Calculated properties

At the DFT-HSE06 level, iron tetraboride (Immm) shows a ΔH_f of 0.1 eV/atom.
According to DFT-HSE06, TiRh₄ (I4/mmm) has a ΔH_f of -0.4 eV/atom.
At the vdW-DF-C09 level, Hf2TiS4Se2 (P3m1) (remark: doubtful: it includes the strain energy of another functional's geometry) shows a ΔH_f of -1.6 eV/atom.
According to MACE-MPA-0 (machine-learned potential), Au7Si (Fm-3m) has a ΔH_f of 0.1 eV/atom.
At the OFR2 level, Ti3Nb3Ir2 (R32) (remark: doubtful: it includes the strain energy of another functional's geometry) shows a ΔH_f of -0.6 eV/atom.
According to DFT-HSE06, SrMn₂Sn₂ (I4/mmm) has a ΔH_f of -0.4 eV/atom.
According to DFT-HSE06, Hg₄SSe₃ (Pmmm) has a ΔH_f of -0.1 eV/atom.
At the DFT-r2SCAN level, MoCuZn₂ (P4/mmm) shows a ΔH_f of 0.0 eV/atom.
According to DFT-PBEsol, Zr₂AuAs₄ (P4̄m2) has a ΔH_f of -0.7 eV/atom.
According to optB88-vdW, MgGeSe₂ (P3̄m1) has a ΔH_f of -0.8 eV/atom.
According to PET-OMat-S (machine-learned potential), HfTiW₄ (F4̄3m) has a ΔH_f of 0.0 eV/atom.
According to SCAN+rVV10, Mg2Cd3Se5 (Cm) (remark: doubtful: it includes the strain energy of another functional's geometry) has a ΔH_f of -1.0 eV/atom.
At the DFT (LDA) level, LaRu₂Si₂N (I4/mmm) shows a ΔH_f of -1.0 eV/atom.
At the DFT-HSE06 level, Zr₂CuPdAl₂ (C2/m) shows a ΔH_f of -0.6 eV/atom.
At the revTPSS level, Cs₂KInBr₄ (P2/m) (remark: doubtful: it includes the strain energy of another functional's geometry) shows a ΔH_f of -1.6 eV/atom.
According to MACE-MPA-0 (machine-learned potential), ScHfN₂ (P6₃/mmc) has a ΔH_f of -1.9 eV/atom.
According to DFT-PBEsol, Sr₄CdO₅ (I4/mmm) has a ΔH_f of -2.4 eV/atom.
At the DFT-PBEsol level, IrPdSi2 (Pmc21) shows a ΔH_f of -0.7 eV/atom.
According to DFT-r2SCAN, LaIrPt (Imma) has a ΔH_f of -1.0 eV/atom.
According to LAK, Ti₂PtNiAl₂ (P6̄m2) (remark: doubtful: it includes the strain energy of another functional's geometry) has a ΔH_f of -0.7 eV/atom.
At the DFT-PBEsol level, Ba₄Li₃AgSb₄ (Imm2) shows a ΔH_f of -0.9 eV/atom.
At the WC level, MgYAlPb₂ (P3m1) shows a ΔH_f of -0.2 eV/atom.
At the DFT-HSE06 level, Ru₃ZnAl₄ (Pmmm) (remark: doubtful: it includes the strain energy of another functional's geometry) shows a ΔH_f of -0.7 eV/atom.
According to DFT-r2SCAN, Cd₃ZnS₂Te₂ (R3m) has a ΔH_f of -0.7 eV/atom.
Measurements on YTaO4 (M' monoclinic, P2/c) find a formation enthalpy of -2067 kJ/mol (powder, 298 K, oxide melt solution calorimetry with literature oxide enthalpies). According to DFT-r2SCAN, yttrium tantalate (I4₁/amd) has a ΔH_f of -3.5 eV/atom.
At the r2SCAN+D3(BJ) level, MoPd₃Zn₂ (P4/mmm) shows a ΔH_f of -0.4 eV/atom.
At the DFT-PBEsol level, Hf₄InAl (P6̄m2) shows a ΔH_f of -0.2 eV/atom.
At the DFT-r2SCAN level, B₃AlN₂As₂ (Cm) shows a ΔH_f of -0.3 eV/atom.
According to DFT-PBEsol, Pb₃HgSeTe₃ (Amm2) has a ΔH_f of -0.3 eV/atom.
At the DFT-HSE06 level, Ca₆Sn₂NF (Fm3̄m) shows a ΔH_f of -1.3 eV/atom.
At the DFT-r2SCAN level, La₂PtCuC (P4/mmm) shows a ΔH_f of -0.4 eV/atom.
At the RPA@r2SCAN level, SrAlSnH (P3m1) shows a ΔH_f of -0.5 eV/atom.